MACE-MPA-0 (machine-learned potential) run on Sn3ZnO4 (R3m) (remark: doubtful: it includes the strain energy of another functional's geometry) finished: formation energy = -1.28 eV atom⁻¹
rigid-ion Morse (force field) run on cubic barium stannate, input structure in space group P4mm finished: volume per atom = 14.0 Å^3/atom [observed: volume = 13.87 Å³/atom (diffraction)]
DFT (PBE) run on iron (Fe) (Fm-3m) (remark: doubtful) finished: density of states within about 0.2 eV of the Fermi energy = 1.599 states/eV per atom, Fermi velocity averaged over the Fermi surface = 3.763 10⁵ m/s
DFT (PBEsol) run on KSc2AgO4 (C2/m), +3% strain applied along the [100] axis finished: largest Ag–ligand distance in the first coordination shell = 2.188 angstrom, ⟨ε⊥⟩ = -0.602 %
rigid-ion Morse (force field) run on GdScO3 (Pnma), -0.8% uniaxial strain along [010] finished: volume per atom = 12.6 Å^3/atom [observed: unstrained GdScO3 (Pnma): volume = 12.47 Å³/atom (diffraction)]
PET-OMat-S (machine-learned potential) run on SnHfO2S (P4/mmm), P = 6 GPa finished: volume per atom = 16.6 Å^3/atom
PET-MAD-S 1.6 (machine-learned potential) run on CdBe4S3Se2 (R3m) finished: polycrystalline shear modulus in the Voigt-Reuss-Hill approximation = 42.88 GPa, VRH Young's modulus = 108.3 GPa, c11 = 131.5 GPa, c12 = 42.98 GPa, c13 = 41.07 GPa, c33 = 178.6 GPa
SevenNet-l3i5 (machine-learned potential) run on In3N2As (Imm2), -1% biaxial strain in the (001) plane finished: volume per atom = 19.5 Å^3/atom
PBE+D3(BJ) run on MoTiS2Se2 (P3m1) finished: formation energy = -0.98 eV atom⁻¹
DFT (PBEsol) run on AgReO4 (I41/a) finished: volume per atom = 13.5 Å^3/atom [observed: volume = 14.18 Å³/atom (297 K, diffraction)]
DFT (PBEsol) run on MnFe4Co2Ni3 (P4mm), lattice parameters set to MnFe4Pd2Ni3 values finished: calculated Eg = 0.00 eV
r2SCAN meta-GGA run on MoGeO4 (I-4m2) (remark: doubtful: it includes the strain energy of another functional's geometry) finished: formation energy = -1.74 eV atom⁻¹
PBE+D3(BJ) run on NaAlSi (P4/nmm) finished: volume per atom = 20.0 Å^3/atom [observed: volume = 21.03 Å³/atom (diffraction)]
r2SCAN meta-GGA run on Sr3HfMn2O9 (P4mm), biaxial ε∥ = -2.25%, (001) plane finished: net magnetization = 0.00 μ_B/atom
PET-OMAD-S (machine-learned potential) run on antifluorite potassium oxide finished: volume per atom = 21.2 Å^3/atom [observed: volume = 22.22 Å³/atom (diffraction)]
DFT (PBEsol) run on InGaAlP3 (Imm2) finished: directional harmonic mean hole mass ⟨1/mh*⟩⁻¹ = 0.233 mₑ
PET-OMat-S (machine-learned potential) run on silicon carbide (SiC) (R-3m) finished: volume per atom = 11.1 Å^3/atom [observed: SiC (R3m): volume = 10.33 Å³/atom (diffraction)]
PET-OMat-S (machine-learned potential) run on AuGaPAs (Pmm2) finished: polycrystalline shear modulus in the Voigt-Reuss-Hill approximation = 15.60 GPa, VRH Young's modulus = 43.47 GPa, Poisson's ratio from the Hill-averaged bulk and shear moduli = 0.394, polycrystalline longitudinal elastic wave velocity vl = 3.601 km s⁻¹, isotropic aggregate VS = 1.509 km s⁻¹, Debye characteristic temperature from elastic data = 179.8 K
HSE06@PBE run on orthorhombic zinc silicon nitride (Pna21), ε = +1.5% along [100], all other strain components zero finished: calculated Eg = 4.74 eV
DFT (PBE) run on Pt4GeSi3 (Pm), on the lattice of Ni4GeSi3 finished: density of states within about 0.2 eV of the Fermi energy = 0.211 states/eV per atom
DFT (PBE) run on ZrTi5N6 (C2/m), ε = +2.4% along [100], all other strain components zero finished: calculated Eg = 0.00 eV
r2SCAN meta-GGA run on Zr3VC4 (Pm-3m) finished: density of states within about 0.2 eV of the Fermi energy = 0.323 states/eV per atom
DFT (PBEsol) run on Li2FeO3 (Cmc21) (remark: doubtful: the gap is so narrow that the bands may be inverted) finished: directional harmonic mean hole mass ⟨1/mh*⟩⁻¹ = 3.363 mₑ
GW (G0W0 from PBE) run on marcasite iron disulfide (Pnnm), +1.6% strain applied along the [001] axis finished: calculated Eg = 0.62 eV
vdW-DF-cx run on ZrNbCN (P4/mmm), -1.5% strain applied along the [001] axis finished: minimum optical phonon frequency ω_min at the Γ point (imaginary modes negative) = 203.4 cm⁻¹
DFT (PBE) run on AlB2-type yttrium diboride (P6/mmm) finished: density of states within about 0.2 eV of the Fermi energy = 0.325 states/eV per atom, Fermi velocity averaged over the Fermi surface = 6.038 10⁵ m/s, isotropically averaged Drude plasma energy = 5.192 eV, free-carrier plasma energy in the ab plane = 5.390 eV, bare c-axis plasma frequency ωp,c = 4.772 eV, orientationally averaged ρλ figure of merit = 11.53 10⁻¹⁶ Ω m²
r2SCAN meta-GGA run on germanium telluride (GeTe), free-standing 2D crystal, in-plane strain: -1%, biaxial finished: E(ε) − E(0) = 1.553 meV per atom, average in-plane stress (tensile positive) = -0.512 N/m
DFT (PBEsol) run on Tl3AsS3 (R3m) finished: effective mass of electrons = 0.31 mₑ
DFT-LDA run on Pt6Si5 (P21/m), ε = -3% along [010], all other strain components zero finished: density of states within about 0.4 eV of the Fermi energy = 0.157 states/eV per atom
r2SCAN meta-GGA run on α-MgH2 (P42/mnm) (remark: without LO-TO splitting) finished: highest Γ-point phonon frequency = 1518 cm⁻¹
DFT (PBEsol) run on Ba2SnRuO6 (Fm-3m) finished: volume per atom = 13.4 Å^3/atom
DFT-LDA run on Fe5Pt3Ni2 (P2/m) finished: largest single-site spin moment (m_max) = 2.593 μB